DFT results

hcp Ni (space group P63/mmc) / PBE / lowest zone-center optical phonon frequency (negative if imaginary) 131.1 cm^-1
ZrSi (space group Cmcm) / PBEsol / atomic volume 20.1 Å^3/atom [measured: volume = 17.49 Å³/atom (diffraction)]